Crystal; Symmetry; System; Theory; Volume [Å³ per atom]; measured
rock-salt niobium monocarbide; Fm-3m; -; r2SCAN; 11.2; volume 11.16 Å³/atom (diffraction)
cubic nickel bismuth selenide NiBiSe; P213; -; PBEsol; 19.4; -
GaAlN2; R-3m; -; LDA; 8.7; -
tetragonal ordered Ga0.25Al0.75N; I-42m; -1.5% (100) biaxial strain; PBE; 10.8; -